{"formula": "rutile-type palladium(II) fluoride", "xc": "GGA-PBEsol", "remark": "doubtful", "average nearest-neighbor distance [angstrom]": 2.082}
{"formula": "Al₂BN₃", "sg": "P6₃mc, no. 186", "xc": "GGA-PBE", "hole eff. mass (directional harmonic avg.) [m0]": 0.873}
{"formula": "WMoN2", "sg": "Cm", "xc": "GGA-PBE", "N(E) within ~0.4 eV of EF [states/eV per atom]": 0.394}
{"formula": "chromium aluminum carbide (CrAlC)", "sg": "R3̄m, no. 166", "xc": "revTPSS", "remark": "doubtful: it includes the strain energy of another functional's geometry", "ΔEf [eV/atom]": 0.48}
{"formula": "sodium niobium bismuth oxide (Na₂NbBiO₆)", "sg": "R3, no. 146", "xc": "MACE-MPA-0 (machine-learned potential)", "Hill-averaged shear modulus GH [GPa]": 31.70, "modulus of elasticity (Hill average) [GPa]": 82.13, "C11 [GPa]": 153.9, "C12 [GPa]": 74.24, "C13 [GPa]": 29.50, "C33 [GPa]": 80.14}
{"formula": "tantalum niobium vanadium nitride (TaNb₂VN₄)", "sg": "R3m, no. 160", "xc": "PET-OMat-S (machine-learned potential)", "lowest q = 0 optical phonon frequency ν_opt (minus sign if imaginary) [cm-1]": 84.28}
{"formula": "Pb2SeTe", "sg": "P3m1", "measured": "PbSe0.5Te0.5 (alloy, Fm-3m): band gap 0.3 eV (300 K, optical gap)", "xc": "PBEsol0", "theoretical electronic band gap [eV]": 1.96}
{"formula": "ordered PtNiGe₀.₅Si₁.₅", "sg": "Pm, no. 6", "xc": "GGA-PBE", "V/N [Å3/atom]": 14.2}
{"formula": "NiCu₅ intermetallic", "sg": "C2/m, no. 12", "case": "ε_biax = +2% in the (001) plane", "xc": "GGA-PBEsol", "N(E) within ~0.2 eV of EF [states/eV per atom]": 0.421, "ΔE vs. the undeformed cell [meV per atom]": 7.152}
{"formula": "ordered NiS₀.₅Se₀.₅", "sg": "P6̄m2, no. 187", "case": "under 1.5 GPa pressure", "xc": "GGA-PBEsol", "unit-cell edge length a [angstrom]": 3.513, "c [angstrom]": 5.100, "density [g/cc]": 6.959, "average nearest-neighbor distance [angstrom]": 2.383, "minimum first-shell distance around Se [angstrom]": 2.423, "longest Se–X distance (X = first-shell neighbor) [angstrom]": 2.423}
{"formula": "magnesium zinc oxide (MgZn₂O₃)", "sg": "I4̄m2, no. 119", "case": "(001)-plane biaxial strain: +2.4%, cell clamped out of plane", "xc": "GGA-PBEsol", "average nearest-neighbor distance [angstrom]": 2.003, "minimum first-shell distance around Zn [angstrom]": 2.003, "longest Zn–X distance (X = first-shell neighbor) [angstrom]": 2.007}
{"formula": "hafnium dioxide", "sg": "P4₂/nmc, no. 137", "case": "+3% [100] uniaxial strain", "xc": "optB88-vdW", "ΔE vs. the undeformed cell [meV per atom]": 6.671, "uniaxial stress (tension positive) [GPa]": 6.337}
{"formula": "TiZrCN", "sg": "P4/mmm, no. 123", "case": "uniaxial strain ∥ [100]: +3%, transverse dimensions constant", "xc": "SevenNet-0 (machine-learned potential)", "ΔE vs. the undeformed cell [meV per atom]": 12.75, "uniaxial stress (tension positive) [GPa]": 11.54}
{"formula": "NiFe", "sg": "P4/mmm", "case": "+4.5% shear strain between [001] and [110]", "xc": "GGA-PBE", "average nearest-neighbor distance [angstrom]": 2.465, "minimum first-shell distance around Ni [angstrom]": 2.462, "longest Ni–X distance (X = first-shell neighbor) [angstrom]": 2.570}
{"formula": "WMo₂ intermetallic", "sg": "C2/m, no. 12", "case": "applied [010]–[001] shear of +1.8%", "xc": "r²SCAN+D3(BJ)", "theoretical electronic band gap [eV]": 0.00}
{"formula": "Ba2TiSnO6", "sg": "Pmm2", "case": "-2% biaxial strain in the (001) plane", "xc": "CHGNet 0.3.0+D3(BJ) (machine-learned potential)", "V/N [Å3/atom]": 13.5}
{"formula": "Li2VNbO6", "sg": "R-3", "xc": "GGA-PBE", "B0 [GPa]": 143}
{"formula": "Ga2SeS", "sg": "P3m1", "case": "P3m1 order with 0% unlike pairs", "xc": "PBE+D3", "remark": "doubtful: it includes the strain energy of another functional's geometry", "relative energy vs. the P6̄m2 ordering with 33% heteroatomic pairs [meV per atom]": 0.161}
{"formula": "ordered Rb₀.₅K₀.₅Cl", "sg": "P4/mmm, no. 123", "xc": "GGA-PBE", "V/N [Å3/atom]": 35.2}
{"formula": "BaPbLaPO6", "sg": "F-43m", "case": "+2% biaxial strain in the (001) plane", "xc": "AM05", "theoretical smallest valence-to-conduction band gap at the same k-point [eV]": 2.725}
{"formula": "sodium iron manganese oxide (NaFeMnO₄)", "sg": "Imma, no. 74", "xc": "PET-OMat-S (machine-learned potential)", "remark": "not the ground state", "Hill-averaged shear modulus GH [GPa]": 45.06, "modulus of elasticity (Hill average) [GPa]": 120.1, "Poisson's ratio (Voigt–Reuss–Hill average)": 0.333, "speed of sound (longitudinal, polycrystalline) [km s⁻¹]": 6.667, "vt (polycrystal) [km s⁻¹]": 3.338, "Debye temperature from elastic constants [K]": 492.4}
{"formula": "tungsten", "xc": "GGA-PBEsol", "N(E) within ~0.2 eV of EF [states/eV per atom]": 0.459, "avg. Fermi velocity vF [10⁵ m/s]": 7.958}
{"formula": "HfZrS3Se", "case": "sheet", "xc": "HSE", "ionization potential (IP) [eV]": 6.43}
{"formula": "β-silver aluminum oxide", "case": "ε_biax = +2.4% in the (010) plane", "xc": "GGA-PBEsol", "lowest q = 0 optical phonon frequency ν_opt (minus sign if imaginary) [cm-1]": 45.18}